DFT results

r2SCAN meta-GGA run on tantalum molybdenum nitride Ta3Mo3N4 (P4mm) finished: formation energy = -0.86 eV/atom
r2SCAN meta-GGA run on cobalt manganese selenide CoMnSe3 (Cc) finished: largest atomic moment = 3.48 μB, magnetisation = 0.00 T, size of the spin polarisation at Fermi level = 77 %, lead of parallel spins over the best other order = -81 meV per magnetic atom
r2SCAN+U run on Li4Fe5(PO4)6 (P-1), element: Li finished: energy above rivals once emptied of Li = 118 meV per atom
r2SCAN meta-GGA run on cesium ruthenium oxide Cs2RuO3 (P-62c) finished: density = 4.17 g/cm³, energy above competing phases = -35 meV/atom, cohesive energy = 4.12 eV/atom
r2SCAN meta-GGA run on Li-Gd-In-Sn compound Li2Gd2InSn (P-6m2) finished: formation energy = -0.55 eV/atom
r2SCAN+rVV10 run on magnesium bismuth antimonide Mg3BiSb (P3m1) finished: formation energy = -0.40 eV/atom
r2SCAN meta-GGA run on Sm3CBi (Pm-3m) finished: density = 8.74 g/cm³, energy above competing phases = 57 meV/atom, states at Fermi level = 0.57 per eV per atom
GGA-PBE run on silver indium telluride AgInTe2 (I-42d) finished: formation energy = -0.29 eV/atom; vs experiment: formation enthalpy -115 kJ/mol (at 298 K, by electromotive force measurements)
r2SCAN meta-GGA run on La-Cu-Cd compound La5CuCd4 (P4/mmm) finished: net magnetic moment = 0.06 μB/atom
r2SCAN+rVV10 run on NaReO4 (Cmcm) finished: density = 4.86 g/cm³, energy above competing phases = 30 meV/atom, cohesive energy = 5.39 eV/atom; vs experiment: NaReO4 (I41/a): density 5.39 g/cm³
DD-RSH-CAM with spin-orbit coupling run on CsCl-type CsAu (Pm-3m) finished: theoretical band gap = 1.20 eV; vs experiment: optical gap 2.5 eV (strong excitonic absorption threshold, weaker absorption at lower energies, optical absorption)
r2SCAN meta-GGA run on Ni2TeSe3 (P21), no spin finished: theoretical band gap = 0.00 eV